Calculated properties

compound	symmetry	system	experiment	functional	remark	result
Si7C3	Cm, monoclinic	neutral vacant C site (site 3 of 3), 30-atom cell, Si-rich	-	LAK	doubtful: it includes the strain energy of another functional's geometry	ΔEf -0.37 eV
ZnGeN2	P3m1, trigonal	(11-20) slab, 7.9 Å film	bulk ZnGeN2 (Pna21): band gap = 3.4 eV (direct)	DFT-PBEsol	-	calculated minimum direct band gap 0.177 eV
L12 Ni3Pt	Pm-3m, cubic	neutral vacant Ni site, 32-atom cell	-	DFT-PBE	-	mean radial displacement of the defect's first coordination shell (positive outward) -0.020 Å; maximum host-atom displacement 0.039 Å
MgZn4O5	C2/m	(100) surface, 17.4 Å film	-	r2SCAN+D4	-	ionization potential 4.85 eV
WAs2	C2/m, monoclinic	(1 0 0) slab, 4.0 Å film	-	DFT-PBE	-	density of electronic states g(E) within roughly 0.2 eV on either side of the Fermi level 0.601 states/eV per atom
La2Al3In	Pmm2	Zn substituting for Al (next to 2 Al and 1 In), 16.7% Zn	-	DFT-PBEsol	-	density of electronic states g(E) within roughly 0.4 eV on either side of the Fermi level 0.621 states/eV per atom
Na3AgIn2	Fd-3m	Zn substituting for Ag, 1 in 4	-	DFT-r2SCAN	-	density of electronic states g(E) within roughly 0.4 eV on either side of the Fermi level 0.331 states/eV per atom
chalcopyrite CdGeAs2	-	(1 1 0) slab, 8.6 Å film	-	PW91	-	electron affinity (EA) 4.30 eV
W3MoSSe7	P3m1, trigonal	neutral S antisite on the Se site (site 7 of 7), 36-atom cell	-	rev-vdW-DF2	-	mean radial displacement of the defect's first coordination shell (positive outward) -0.038 Å; maximum host-atom displacement 0.040 Å
TiN	-	(1 1 0) slab, 7.5 Å film	-	DFT-PBE	-	surface energy 2.68 J m⁻²
Si	-	(0 0 1) slab, 5.5 Å film, hydrogen-capped	Si (Fd-3m): band gap = 1.14 eV (undoped)	HSE06@PBE	-	calculated bandgap energy 2.73 eV
MgZnGa4O8	F-43m, cubic	-	-	DFT-PBE	-	V/N 10.8 Å³ per atom
4H-Ge	P63/mmc	(10-10) surface, 6.9 Å film, hydrogen-capped	-	DFT-HSE06	-	calculated bandgap energy 1.68 eV
WMoN2	P63/mmc, hexagonal	Ti substitutional on W, 1 in 8	-	DFT-PBE	doubtful: it includes the strain energy of another functional's geometry	ΔE_sub -3.58 eV
Al2AsSb	P3m1, trigonal	neutral As antisite on the Al site (site 6 of 6), 48-atom cell, from the pure elements	-	DFT-PBEsol	-	ΔEf 1.36 eV
MoSeTe	P-3m1, trigonal	two-dimensional (2D) nanosheet, 2 layers	-	rev-vdW-DF2	-	hole effective mass mh* harmonically averaged over directions 0.771 m0
Pt3SSe5	-	N substitutional on S in a sheet, 1 in 4	-	DFT (LDA)	doubtful	ionization potential 5.82 eV
AuGa2	-	(111)-oriented film, about 14 Å thick	-	r2SCAN+rVV10	doubtful	density of electronic states g(E) within roughly 0.2 eV on either side of the Fermi level 0.339 states/eV per atom
B20 MnSi	P213, cubic	(0 0 1) slab, 6.7 Å film	-	DFT (LDA)	-	density of electronic states g(E) within roughly 0.2 eV on either side of the Fermi level 0.793 states/eV per atom; spin polarisation near the Fermi level -18.77 %; highest spin magnetic moment among all atomic sites 2.390 μ_B
CoAg2Cu	P4mm	(110) surface, 5.8 Å film	-	DFT-PBE	doubtful: it includes the strain energy of another functional's geometry	surface energy 1.22 J m⁻²
Sc3CoC4	Immm, orthorhombic	-	a = 3.395, b = 4.375, c = 11.997 Å (high-temperature orthorhombic, single crystal, 300 K, single-crystal X-ray diffraction, on the paper's own axes)	DFT-PBEsol	-	a-axis length 3.397 Å; unit-cell edge length b 4.296 Å; lattice parameter c 11.83 Å; mass density 4.651 g/cc; average nearest-neighbor distance ⟨dNN⟩ 1.860 Å; closest atom–atom distance 1.451 Å
zeta′-Ag2Ga	-	-	-	DFT-PBE	-	ΔHf -0.06 eV atom⁻¹
GeSe	-	two-dimensional (2D) nanosheet	-	DFT-r2SCAN	-	ionization potential 4.65 eV
MoC	F-43m, cubic	(1 1 0) slab, 11.5 Å film	-	DFT-PBEsol	-	density of electronic states g(E) within roughly 0.2 eV on either side of the Fermi level 0.540 states/eV per atom